At the GW (G0W0@LDA) level, MoSSe [P-3m1] (remark: doubtful) shows a calculated band gap of 2.81 eV. In experiments on MoSSe (Janus 1H monolayer, P3m1), the optical gap is 1.75 eV (monolayer, 77 K, photoluminescence).
At the LAK level, LuTa3O9 [P2_1/m] (under biaxial strain of -0.75% in the (100) plane) shows a calculated minimum direct band gap of 4.285 eV.
According to DFT-LDA, HfNb2TiO8 [Cmm2] has a largest atomic spin magnetic moment of 0.000 μ_B.
According to DFT (PBEsol), AgCo [P-6m2] (remark: doubtful) has a DOS within ~0.2 eV of E_F of 1.170 states/eV per atom and a spin polarization P close to the Fermi level of -74.04 %.
At the r²SCAN+rVV10 level, tantalum phosphide [P-6m2] (under biaxial strain of -1.5% in the (11-20) plane) shows a DOS within ~0.2 eV of E_F of 0.142 states/eV per atom.
At the r²SCAN+rVV10 level, GaB2N3 [Cmcm] (constrained to the AlB2N3 lattice) shows a nearest-neighbor distance averaged over all atoms of 1.493 Å and an average distance from the Ga site to its 3 nearest neighbors of 1.785 Å.
According to DFT (PBEsol), CdCu2O3 [P3m1] has a DOS within ~0.4 eV of E_F of 0.779 states/eV per atom, a spin polarization P close to the Fermi level of -8.09 % and a largest atomic spin magnetic moment of 0.180 μ_B.
According to optB88-vdW, Ti7C3N4 [I4mm] (under 4.5 GPa pressure) has a DOS within ~0.4 eV of E_F of 0.317 states/eV per atom.
According to DFT (r2SCAN), half-Heusler yttrium platinum antimonide has a compression modulus of 108 GPa.
According to DFT-LDA, CrMoB8 [C2/m] has a calculated band gap of 0.00 eV.
At the DFT (r2SCAN) level, NaCl-type cadmium telluride (under biaxial strain of -3% in the (001) plane) shows a crystallographic density D_x of 7.321 g/cm³, a nearest-neighbor distance averaged over all atoms of 2.951 Å, a minimum distance from Te to its nearest neighbors of 2.951 Å, a first-shell Te bond distance (max.) of 3.126 Å and a strain perpendicular to the (001) plane of 2.748 %. Measurements on unstrained CdTe (F-43m) find a density of 5.85 g/cm³ (300 K).
According to DFT (PBEsol), ZnCdGa4Se8 [C2] has a CBM effective mass of 0.13 m_0.
At the DFT (PBEsol) level, PtCoO2 delafossite shows a basal-plane ρλ of 13.21 10⁻¹⁶ Ω m².
At the DFT-LDA level, TiTaNbC3 [P3m1] (under biaxial strain of +1.5% in the (10-10) plane) shows a DOS within ~0.2 eV of E_F of 0.325 states/eV per atom, a strain energy of 9.433 meV/atom and an average in-plane stress (tensile positive) of 9.391 GPa.
According to DFT (PBEsol), YSc2In3N6 [P4mm] (P4mm ordering, 0% unlike pairs) has an average volume per atom of 12.5 Å^3/atom.
According to PBE0, CdTiO3 [Pnma] has a calculated band gap of 4.40 eV. In the lab, it shows a band gap of 2.8 eV (powder, diffuse reflectance).
At the DFT (PBEsol) level, LiAuSe [P6_3/mmc] (constrained to the LiAuTe lattice) shows a calculated band gap of 0.00 eV.
According to DFT (PBE), Ru4Mo3 [R-3m] has a DOS within ~0.2 eV of E_F of 1.205 states/eV per atom.
According to DFT (PBEsol), SiGe [Ama2] (-1% strain applied along the [010] axis) has an average volume per atom of 21.4 Å^3/atom.
At the MACE-MPA-0 (machine-learned potential) level, pyrochlore lead pyrotantalate [Fd-3m] shows an enthalpy of formation of -2.43 eV atom⁻¹.
At the DFT (PBEsol) level, tetragonal lanthanum dicarbide [I4/mmm] (+0.8% strain applied along the [001] axis) shows an average volume per atom of 16.6 Å^3/atom. Experimentally, unstrained LaC2 (I4/mmm) has a volume of 16.95 Å³/atom (diffraction).
According to DFT (PBE), Mg2PCl [R3m] (under biaxial strain of -1.2% in the (0001) plane) has a strain energy of 2.294 meV/atom and an average in-plane stress (tensile positive) of -1.185 GPa.
At the PBE+D3(BJ) level, WReSSe3 [P3m1] shows an average volume per atom of 18.7 Å^3/atom.
At the DFT-LDA level, GaAlAs2 [Cm] (under biaxial strain of -1% in the (001) plane) shows a CBM effective mass of 0.08 m_0.